| formula | symmetry | system | experiment | functional | result |
|---|---|---|---|---|---|
| BiSbSeTe2 | Cm | - | - | r²SCAN+D3(BJ) | lattice parameter along the a axis 22.11 Å; lattice constant b 4.247 Å; lattice parameter c 10.50 Å; D_calc 6.914 g/cm3; average nearest-neighbor distance ⟨dNN⟩ 2.997 Å; lattice parameter β (conventional cell) 103.6 ° |
| stannite copper cadmium tin sulphide | - | - | a = 5.59 Å | r2SCAN meta-GGA | lattice parameter along the a axis 5.586 Å; lattice parameter c 10.87 Å |
| L12 TaCo3 | Pm-3m | Sb substituting for Ta, 12.5% Sb | - | r2SCAN meta-GGA | lattice parameter along the a axis 3.606 Å; average distance from the dopant site to its 12 nearest neighbors 2.572 Å; relative change in mean atomic volume 0.519 % |
| Cl2CsCu2I | P21/m | - | - | HSE06 hybrid DFT | lattice parameter along the a axis 7.776 Å; lattice constant b 5.696 Å; lattice parameter c 8.956 Å; D_calc 4.103 g/cm3; average nearest-neighbor distance ⟨dNN⟩ 2.605 Å; lattice parameter β (conventional cell) 110.9 ° |
| PtSSn | Pca21 | - | - | r2SCAN meta-GGA | lattice parameter along the a axis 6.166 Å; lattice constant b 6.172 Å; lattice parameter c 6.145 Å |
| Mo5Cr3N8 | P3m1 | - | - | r2SCAN meta-GGA | lattice parameter along the a axis 2.804 Å; lattice parameter c 21.83 Å |
| AgAuPdSc | I-4m2 | - | - | r2SCAN meta-GGA | lattice parameter along the a axis 4.066 Å; lattice parameter c 8.223 Å; D_calc 11.15 g/cm3; average nearest-neighbor distance ⟨dNN⟩ 2.875 Å; smallest interatomic separation 2.875 Å |
| Sn7Ge2Si5 | Imm2 | Bi substituting for Sn (site 6 of 7), 1 in 14 | - | r2SCAN meta-GGA | lattice parameter along the a axis 4.260 Å; lattice constant b 4.286 Å; lattice parameter c 42.56 Å; average distance from the dopant site to its 4 nearest neighbors 2.813 Å; relative change in mean atomic volume 1.137 % |
| ordered Rb0.5K0.5BiO2 | C2 | - | - | HSE06 hybrid DFT | lattice parameter along the a axis 8.032 Å; lattice constant b 8.554 Å; lattice parameter c 5.965 Å; D_calc 5.987 g/cm3; average nearest-neighbor distance ⟨dNN⟩ 2.243 Å; lattice parameter β (conventional cell) 124.8 ° |
| lanthanum yttriate (LaYO3) | R-3 | - | - | HSE06 hybrid DFT | lattice parameter along the a axis 5.962 Å; lattice parameter c 15.52 Å; D_calc 5.752 g/cm3; average nearest-neighbor distance ⟨dNN⟩ 2.274 Å; smallest interatomic separation 2.253 Å |
| FeMn2Ni8Pd | Amm2 | - | - | r2SCAN meta-GGA | lattice parameter along the a axis 3.553 Å; lattice constant b 5.084 Å; lattice parameter c 15.28 Å |
| ordered HfS1.25Se0.5Te0.25 | Cm | As_S center (site 2 of 5), 1 of 20 replaced | - | r²SCAN+D3(BJ) | lattice parameter along the a axis 25.37 Å; lattice constant b 3.682 Å; lattice parameter c 6.404 Å; average distance from the dopant site to its 3 nearest neighbors 2.595 Å; relative change in mean atomic volume 0.134 % |